Compound & Symmetry & System & Functional & Remark & Result & observed \\
\hline
K$_4$SeTe(11$\bar{2}$0) surface & #166 & 5.6 Å thick film & PBEsol+D3(BJ) & - & conduction band minimum below the vacuum level 1.70 eV & - \\
HfC & - & (110) film, about 10 Å thick, with B for the outermost C & LDA & doubtful & N(E$_F$) 0.385 states/eV per atom & - \\
ZnAl$_3$C$_3$ & #160 & - & r2SCAN & - & electronic DOS in a window of about ±0.2 eV centered on the Fermi energy 0.453 states/eV per atom & - \\
AgInS2 & Pna21 & (010) surface, 4.1 Å film & WC & - & calculated bandgap 1.98 eV & bulk AgInS2 (Pna21): band gap 1.94 eV (powder, diffuse reflectance) \\
InTe & - & (001)-oriented slab, ~9 Å thick, outermost In replaced by Cd & PBE & - & E$_{vac}$ − E$_F$ 4.44 eV & - \\
SrAuBi & P63/mmc & (11-20) surface, 4.9 Å film & PBE & - & ionization potential 3.86 eV & - \\
Si$_2$GeSn & #160 & - & PBEsol & - & formation energy 0.10 eV per atom & - \\
CdInAlO$_4$ & #160 & - & PBEsol & - & calculated largest eigenvalue gap in the neighborhood of the Fermi level 1.017 eV; calculated HOMO-LUMO energy gap ΔE$_{HL}$ 1.017 eV & - \\